First-principles data

Formula	Space group	Case	Functional	Remark	Calculated width of the largest electronic gap close to EF [eV]	Calculated E_gap (HOMO-LUMO) [eV]	measured
zinc metavanadate	C2	-	HSE06	doubtful: this method may have relaxed the cell to another structure than the given one	4.111	4.111	ZnV2O6 (C2/m): band gap 2.09 eV (powder, diffuse reflectance)
Ba2TlNbO6	R-3	neutral H interstitial, 30-atom cell	SOGGA11	-	2.179	0.000	-
CuH6N2Br	C2/c	substitutional zinc on the copper site, 1-in-4 replacement	PBEsol+D3(BJ)	-	1.701	0.000	-
GaAl7N4P4	Cm	-	PBEsol0	-	1.017	1.017	-